DFT results

La2FeZnO6 in R-3, at 20 GPa
functional: r²SCAN
net magnetization: 0.40 μB/atom

InBiO2 in P63/mmc
functional: r²SCAN
remark: without LO-TO splitting
maximum zone-center phonon frequency (no LO-TO splitting): 530 1/cm

KRbI2O6 in Pm
functional: mBEEF
hole conductivity effective mass (directional harmonic mean): 0.722 m0

Cd2Mg3S2Te3 in R3m
functional: GGA-PBEsol
lowest Γ-point phonon frequency excluding acoustic modes (imaginary reported as negative): 21.61 1/cm

bct Si in I4/mmm, +1.5% uniaxial strain along [001]
functional: LDA
atomic volume: 21.0 Å³/atom
experiment: unstrained Si (Fd-3m): volume = 20.02 Å³/atom (298 K, diffraction)

In2Ga2AlAs5 in R3m
functional: HSE06
formation energy per atom: -0.43 eV/atom

TiCuAl in Imma
functional: BEEF-vdW
formation energy per atom: -0.30 eV/atom

RbCdYF6 in P312
functional: AM05
computed smallest direct gap: 5.253 eV